Simulation summary

NaFeO₂ (P3₁21) by PBE → crystal density 3.37 g cm⁻³, E_compound − E_competing phases 35 meV atom⁻¹, E_coh per atom 4.55 eV atom⁻¹; vs expt.: NaFeO2 (phase not stated): density = 4.05 g/cm³
La2Be2I (P63/mmc) by PBE → crystal density 5.47 g cm⁻³, E_compound − E_competing phases 70 meV atom⁻¹, E_coh per atom 3.87 eV atom⁻¹, D(E_F) 1.24 per eV per atom
Br2O (I41/amd) by r2SCAN+D4 → calculated E_g^dir 0.60 eV
NiHfTa₂O₈ (Cm) by PBE → calculated E_g 1.07 eV
Ra₃Ba₅Pb₄ (P-3m1) by r2SCAN+rVV10 → crystal density 7.02 g cm⁻³, E_compound − E_competing phases 45 meV atom⁻¹, E_coh per atom 3.04 eV atom⁻¹, D(E_F) 0.09 per eV per atom
CoFeO₃ (R3c) by PBE+U → crystal density 5.64 g cm⁻³
LiAlGeN₂ (P-3m1) by r2SCAN+rVV10 → net magnetic moment μ 0.00 μ_B/atom
Zr₆O (C2/m) by r2SCAN → volume per atom 20.4 A^3/atom
Nd₃Fe₄O₁₂ (Pm) by r2SCAN+U (remark: 4f moments left out) → highest magnetic moment on any atom 3.66 μB, saturation magnetisation μ_0M_s 0.00 T, absolute value of the spin polarization at E_F 0.0 %, energy change from FM to the most stable non-FM ordering -22 meV per magnetic atom
EuAuSi (P-6m2) by r2SCAN → volume per atom 23.0 A^3/atom
KHfIO₆ (P4/nmm) by an optimally tuned hybrid (PBE-based) → tuned fraction of short-range exact exchange 27.8 %, spread of the Wannier function used for tuning 1.27 Å²
BaPtH6 (R-3) by HSE06 → calculated E_g^dir 3.70 eV
BiAuS₂ (P3₁21) by r2SCAN+D4 → net magnetic moment μ 0.00 μ_B/atom
calcite-type GaBO3 (R-3c) by r2SCAN → volume per atom 8.6 A^3/atom; vs expt.: volume = 8.53 Å³/atom (100 K, diffraction)
Rb₂Co₂O₅ (C2/c) by r2SCAN+U → net magnetic moment μ 0.00 μ_B/atom
LiAgO2 (Pmna) by HSE06 → net magnetic moment μ 0.00 μ_B/atom
BaPdSe₂S₄ (P4₂/m) by HSE06 → calculated E_g^dir 1.54 eV
Al₂Si₂O₅(OH)₄ (P1) by r2SCAN+D4 → crystal density 2.64 g cm⁻³, E_compound − E_competing phases 8 meV atom⁻¹; vs expt.: density = 2.6 g/cm³ (kaolinite, 298 K)
CoMnSi₂N₄ (P222₁) by r2SCAN → volume per atom 10.3 A^3/atom
KTcCl6 (I-4) by HSE06 → calculated E_g^dir 0.58 eV
Rb₂AgBiBr₆ (Fm-3m) by HSE06 → net magnetic moment μ 0.00 μ_B/atom
Ca₂Co₃Fe₂O₁₀ (C2) by r2SCAN → volume per atom 11.2 A^3/atom
LiCu₃ZrS₄ (P-43m) by PBE → ΔH_f -0.83 eV atom⁻¹
ThHfN₃ (Cmce) by r2SCAN → ΔH_f -1.48 eV atom⁻¹